Calculated properties

Crystal, Space group, System, Functional, Remark, Result, measured
silica, "I-42d, #122", -, r2SCAN+D3(BJ), without LO-TO splitting, highest-frequency Γ mode without LO–TO splitting 1121 1/cm, SiO2 (P42/mnm): highest zone-centre phonon 966.2 cm⁻¹ (Raman)
CaMg2Sb2, "P-3m1, #164", "+2.4% biaxial strain in (10-10), no Poisson relaxation", GGA-PBE, -, E(ε) − E(0) 8.992 meV/atom; ⟨σ∥⟩ (tension positive) 1.997 GPa, -
B2 LaHg, -, -1.5% equibiaxial strain in (001), CHGNet 0.3.0 (machine-learned potential), -, average volume per atom 30 A^3/atom, unstrained LaHg (Pm-3m): volume 28.85 Å³/atom (diffraction)
MnP-type platinum silicide, -, "under uniaxial strain of +2% in the [010] direction, other dimensions fixed", GGA-PBEsol, -, average nearest-neighbour interatomic distance 2.423 Å; shortest Pt nearest-neighbour distance 2.423 Å; first-shell Pt bond distance (max.) 2.926 Å, -
alpha-cobalt, "P63/mmc, #194", -, DFT-LDA, -, net spin moment 1.5 μB per atom, saturation moment per atom 1.7 μB (hcp)
4H-germanium, -, -, GGA-PBE, -, wavenumber of the lowest-lying optical phonon at the Brillouin zone centre (negative if imaginary) 47.26 1/cm, -
gallium telluride, -, sheet, PBEsol+D3, -, ionisation energy 5.3 eV, -
m-hafnium oxide, -, -, r²SCAN, -, average volume per atom 12 A^3/atom, volume 11.53 Å³/atom (diffraction)
ScYAl2O6, "P-3m1, #164", -, MACE-MPA-0+D3(BJ) (machine-learned potential), -, wavenumber of the lowest-lying optical phonon at the Brillouin zone centre (negative if imaginary) 122.5 1/cm, -
TaMo3S2Te6, "P-6m2, #187", -, rev-vdW-DF2, -, formation energy per atom -0.4 eV atom⁻¹, -
ordered AlAs0.5Sb0.5, "P3m1, #156", -1% equibiaxial strain in (0001), GGA-PBEsol, -, E(ε) − E(0) 2.257 meV/atom; ⟨σ∥⟩ (tension positive) -1.374 GPa, -
ordered Mg0.5Zn0.5O, "P-6m2, #187", -0.5% equibiaxial strain in (10-10), DFT-LDA, -, average volume per atom 11 A^3/atom, -
gray tin (tin), -, -, GGA-PBEsol, -, average DOS within approximately ±0.2 eV of the Fermi level 0.064 states/eV per atom; Hill-averaged shear modulus GH 22.01 GPa; aggregate Young's modulus Y (VRH) 56.32 GPa; c11 63.29 GPa; c12 32.14 GPa; c44 27.76 GPa, "C11 70 GPa (inelastic neutron scattering data), C12 29.3 GPa (semiconducting form), C44 36.2 GPa (gray tin); Sn (I41/amd): shear modulus 18.4 GPa (cast); Sn (body-centred tetragonal, I41/amd): Young's modulus 55 GPa"
B1 zinc oxide, -, -, GGA-PBE, -, calculated energy gap 1.1 eV, ZnO (phase not stated): band gap 3.2 eV (probably optical gap)
LiRuN, "P63mc, #186", +2.4% equibiaxial strain in (0001), PBE0, -, calculated energy gap 1.3 eV, -
ordered Ga0.75Al0.25As, "R3m, #160", -, HSE, -, calculated energy gap 1.6 eV, "Ga0.75Al0.25As (alloy, F-43m): band gap 1.81 eV (film, 300 K, direct, reflectivity)"
TiNbVN3, Imm2, -, SevenNet-l3i5 (machine-learned potential), -, Hill-averaged shear modulus GH 102.9 GPa; aggregate Young's modulus Y (VRH) 278.6 GPa; νH 0.354; longitudinal wave velocity of the polycrystalline aggregate 8.312 km s⁻¹; aggregate shear-wave velocity VS 3.948 km s⁻¹; Debye temperature from elastic wave velocities 617.9 K, -
SnSi3O8, Pmm2, -, HSE, doubtful: it includes the strain energy of another functional's geometry, total-energy difference E − E(ordered Immm) 20.75 meV/atom, -
TaW6Mo, "P2/m, #10", -2% equibiaxial strain in (001), EAM (force field), -, average volume per atom 16 A^3/atom, -
ordered Ga0.5Al0.5P, "R3m, #160", -, GFN1-xTB (tight binding), -, c44 33.82 GPa; νH 0.266; empirical-model Hv 5.763 GPa; longitudinal wave velocity of the polycrystalline aggregate 6.312 km s⁻¹; aggregate shear-wave velocity VS 3.563 km s⁻¹; Debye temperature from elastic wave velocities 421.7 K, -
Zn5HgS6, P3m1, -, Stillinger-Weber (force field), -, c44 20.74 GPa; νH 0.367; longitudinal wave velocity of the polycrystalline aggregate 4.735 km s⁻¹; aggregate shear-wave velocity VS 2.171 km s⁻¹; Debye temperature from elastic wave velocities 265.6 K, -
ordered InP0.75As0.25, "Amm2, #38", -2% axial strain in the [001] direction, MACE-MPA-0 (machine-learned potential), -, average volume per atom 27 A^3/atom, -
Hf2N2O, I4/mmm, -, SevenNet-l3i5 (machine-learned potential), -, formation energy per atom -2.3 eV atom⁻¹, -
ordered HfSn0.5Ge0.5O4, "Cmmm, #65", -0.5% equibiaxial strain in (001), GGA-PBE, -, hole effective mass mh* harmonically averaged over directions 1.751 m_0, -
SnSeClI, Cm, -, r²SCAN, doubtful: it includes the strain energy of another functional's geometry, formation energy per atom -0.4 eV atom⁻¹, -
CrI3, -, "sheet, +0.75% biaxial strain in its plane", GGA-PBEsol, -, conduction band minimum below the vacuum level 4.4 eV, -
TiW4, "Fmmm, #69", -1.6% equibiaxial strain in (001), PET-OMat-S (machine-learned potential), -, average volume per atom 16 A^3/atom, -
Cd2Hg2Se3Te, Pm, -, GGA-PBEsol, -, shortest Se nearest-neighbour distance 2.635 Å; first-shell Se bond distance (max.) 2.664 Å, -
tin diselenide, "Fd-3m, #227", at the lattice parameters of SnS2, GGA-PBE, -, average DOS within approximately ±0.4 eV of the Fermi level 0.212 states/eV per atom, -
Zn3GeSSe2Te, "Pm, #6", -, PBE0, -, calculated Eg^dir 2.920 eV, -
aluminum diboride, "P6/mmm, #191", -, GGA-PBE, -, formation energy per atom 0.0 eV atom⁻¹, "formation enthalpy -16 kcal/mol, or -0.231 eV/atom (298 K)"
lithium indium diselenide, "Pna21, #33", -, r²SCAN, -, calculated Eg^dir 2.174 eV, band gap 2.83 eV (298 K)